DFT results

Formula; Symmetry; Case; Functional; Remark; Result; measured
SnBiSbTe4; R3m; -; MACE-MPA-0 (machine-learned potential); doubtful: it includes the strain energy of another functional's geometry; E_form -0.25 eV per atom; -
W2Ni3Si; P63/mmc; -; LAK; -; density of electronic states g(E) within roughly 0.4 eV on either side of the Fermi level 0.845 states/eV per atom; -
germanium dibromide; -; nanosheet; DFT-r2SCAN; -; ionisation energy 6.59 eV; -
TiPdSi2 (titanium palladium silicide); Pmc2_1; (0 1 0)-oriented surface, t_film = 14.3 Å; PET-OMat-S (machine-learned potential); -; E_surf 1.28 J/m2; -
TiVP2Te6; C2; sheet, 1 layer; r2SCAN+rVV10; -; magnetic moment 0.31 Bohr magnetons per atom; -
ReAg2Cl6; R-3; sheet, 2 layers; DFT (LDA); -; ionisation energy 6.24 eV; -
Ag-Cu-Al compound Ag2Cu2Al; I4mm; (1 1 0)-oriented surface, t_film = 4.2 Å; DFT-r2SCAN; -; WF 4.57 eV; -
NbMoN2 (niobium molybdenum nitride); P-6m2; N-site C (next to 3 Mo and 3 Nb), 25% C doping; DFT-r2SCAN; -; density of electronic states g(E) within roughly 0.4 eV on either side of the Fermi level 0.256 states/eV per atom; -
ordered Mg0.4Hg0.4Zn0.2Te; Cm; -; PBE0; -; "calculated largest eigenvalue gap in the neighborhood of the Fermi level 2.106 eV; calculated gap between the highest occupied and lowest unoccupied levels 2.106 eV"; -
Ca3CdO4 (calcium cadmium oxide); Cmmm; O-site P (next to 5 Ca and 1 Cd), 1-in-16 replacement; MACE-MPA-0 (machine-learned potential); -; ΔE_sub 6.19 eV; -
WMoSi4; C2/m; (100) surface, 7.8 Å film; DFT-PBEsol; doubtful: it includes the strain energy of another functional's geometry; E_surf 2.71 J/m2; -
TiSn2S2Se4; P3m1; -; PET-OMat-S+D3(BJ) (machine-learned potential); -; "shear modulus (VRH average) 21.25 GPa; isotropic Young's modulus in the Voigt–Reuss–Hill (VRH) scheme 53.46 GPa; second-order elastic constant C11 109.4 GPa; second-order elastic constant C12 29.00 GPa; second-order elastic constant C13 16.25 GPa; second-order elastic constant C33 37.52 GPa"; -
PtTe; P63/mmc; (10-10) surface, 18.3 Å film; DFT-PBEsol; -; "average nearest-neighbor distance 2.770 Å; vertical distance between the film's topmost and bottommost nuclei 16.80 Å; shortest nearest-neighbor distance 2.753 Å"; -
ordered AlP0.6As0.4(11-20) surface; R3m; t_film = 7.9 Å; DFT-HSE06; -; EA 4.06 eV; -
ordered Cd0.6Hg0.4S0.8Se0.2(11-20) surface; R3m; t_film = 8.5 Å; PBEsol+D3; doubtful: it includes the strain energy of another functional's geometry; E_surf 0.54 J/m2; -
ordered Zr0.5Ti0.5N(0 1 0) surface; C2/m; t_film = 9.3 Å; DFT-PBEsol; -; E_surf 2.70 J/m2; -
ordered CdS0.875Se0.125; Cmmm; -; DFT-r2SCAN; -; "cell length a 7.767 Å; b lattice parameter 21.95 Å; cell length c 3.882 Å"; -
MgVF5 (magnesium vanadium fluoride); C2/c; -; SCAN; -; max. atomic spin moment ms 1.830 Bohr magnetons; -
InGaAlN3 (indium gallium aluminum nitride); P2_1; (0 0 1)-oriented surface, t_film = 9.8 Å; DFT (LDA); -; E_surf 2.21 J/m2; -
NaLuO2 (sodium lutetium oxide); I4_1/amd; (0 0 1)-oriented surface, t_film = 10.1 Å; WC; -; ionisation energy 4.37 eV; -
KInTe2; I4/mcm; -; DFT-PBEsol; -; average volume per atom 33.3 Å³/atom; volume 33.53 Å³/atom (diffraction)
TaMoS4; -; P substituting for S (next to 1 Mo and 2 Ta) in a sheet, 12.5% P; optB86b-vdW; -; density of electronic states g(E) within roughly 0.4 eV on either side of the Fermi level 0.564 states/eV per atom; -
rock-salt sodium bromide(1 1 0) surface; Fm-3m; t_film = 10.6 Å; SCAN; -; EA 1.95 eV; NaBr (Fm-3m): electron affinity 0.4 eV (experimental parameter quoted from the review by Poole et al.)
Ga3ScAl2N6; P31m; (10-10) surface, 14.5 Å film; DFT-PBE; -; ionisation energy 5.86 eV; -
Pt3TiSSe7; Pm; Se-site P (site 2 of 7), 1-in-14 replacement; SevenNet-l3i5 (machine-learned potential); doubtful: it includes the strain energy of another functional's geometry; ΔE_sub 0.27 eV; -
Ga2Al3P4As; R3m; (11-20) surface, 7.8 Å film; r2SCAN+rVV10; -; ionisation energy 5.78 eV; -
cubic spinel Ge2SiN4; -; -; DFT-r2SCAN; -; cell length a 8.061 Å; -
ordered Mg0.5Cd0.5Te; R3m; neutral Cd-on-Te antisite (next to 1 Cd and 3 Mg), -2% biaxial strain in the (0001) plane (cubic {111}), 28-atom supercell, referenced to the pure elements; PET-OMat-S (machine-learned potential); -; defect formation energy 3.38 eV; -
Al3BP4; P-43m; -; DFT-PBE; -; "density 2.440 g/cm³; average nearest-neighbor distance 2.178 Å; cell length a 5.275 Å; mean Al–neighbor distance (4 nearest neighbors) 2.367 Å; mean B–neighbor distance (4 nearest neighbors) 2.064 Å"; -
Si2CGe(11-20) surface; R3m; t_film = 6.9 Å; revPBE; -; density of electronic states g(E) within roughly 0.2 eV on either side of the Fermi level 0.290 states/eV per atom; -
lithium bismuthate; R-3; -; r2SCAN+D4; -; E_form -1.34 eV per atom; -
ordered Hf0.5Ti0.5Ge0.5Si1.5; C2; -; DFT-PBE; doubtful: it includes the strain energy of another functional's geometry; E_form -0.48 eV per atom; -